W2IrPt intermetallic in Pmm2, #25
functional: optB88-vdW
formation energy from the elements: -0.28 eV per atom

C6 Nb1 Si5 in P3m1, #156
functional: PET-OMat-S (machine-learned potential)
formation energy from the elements: -0.11 eV per atom

manganese nickel telluride MnNiTe2 in P-3m1, #164
functional: SevenNet-0 (machine-learned potential)
formation energy from the elements: -0.16 eV per atom

chromium platinum nitride Cr3PtN in Pm-3m, #221, ferromagnetic configuration
functional: rSCAN
remark: doubtful: it includes the strain energy of another functional's geometry
formation energy from the elements: -0.30 eV per atom

ZrTiO4 in F-43m
functional: AM05
formation energy from the elements: -3.07 eV per atom
experiment: ZrTiO4 (alloy, Pbcn): formation enthalpy = -2024 kJ/mol (298 K, oxide-melt solution calorimetry)

elpasolite Cs2LiLaBr6 in Fm-3m
functional: PBE+D3
remark: doubtful: it includes the strain energy of another functional's geometry
formation energy from the elements: -2.14 eV per atom

tantalum lead germanide TaPbGe2 in P-4m2, #115
functional: rSCAN
remark: doubtful: it includes the strain energy of another functional's geometry
formation energy from the elements: 0.63 eV per atom

CaSn2ZnO4 in I4mm
functional: PBE+D3
formation energy from the elements: -1.53 eV per atom

TaFePtNi intermetallic in P4mm, #99
functional: DFT (PBE)
formation energy from the elements: -0.24 eV per atom

Ge1 N2 O1 Si1 in Cc, #9, Cc ordered phase, 43% dissimilar pairs
functional: SevenNet-0+D3(BJ) (machine-learned potential)
formation energy from the elements: -1.19 eV per atom

tin zirconium vanadium carbide Sn3ZrV2C5 in P63/mmc, #194
functional: DFT (PBE)
formation energy from the elements: 0.45 eV per atom

magnesium manganese sulfide MgMn4S6 in R-3, #148
functional: TPSS
remark: doubtful: it includes the strain energy of another functional's geometry
formation energy from the elements: -0.75 eV per atom